Computed values

* PdCu₄In (space group F4̄3m), Ga_In, site fraction 1/4: r2SCAN substitution energy 0.44 eV
* PdCu (space group R3̄m), Cᵢ[0], supercell of 32 atoms: HSE06 density of states within about 0.4 eV of the Fermi level 0.296 states/eV per atom
* Ge (space group P43212), (100) surface, 5.9 Å film, hydrogen-capped: optB88-vdW (remark: doubtful: it includes the strain energy of another functional's geometry) surface energy relative to the bulk and H2 molecules 0.415 J/m²
* MoCo₃Si₅(112̄0) slab (space group P3m1), t_film = 5.7 Å: r2SCAN+rVV10 work function 4.86 eV
* zinc cyanamide (space group I4̄2d): HISS computed band gap 5.51 eV [lab value: band gap = 4.32 eV (indirect gap)]
* MgZnO₂ (space group Pmc2₁), N_O (next to 3 Mg and 1 Zn), site fraction 1/16: MS-PBEl (remark: doubtful: it includes the strain energy of another functional's geometry) substitution energy 5.45 eV
* HfAu₂Zn, film with its surfaces parallel to the (110) planes, thickness: approx. 9 Å: PBEsol density of states within about 0.2 eV of the Fermi level 0.581 states/eV per atom
* V₂CGe MAX phase(112̄0) slab, t_film = 7.4 Å: r2SCAN density of states within about 0.2 eV of the Fermi level 0.724 states/eV per atom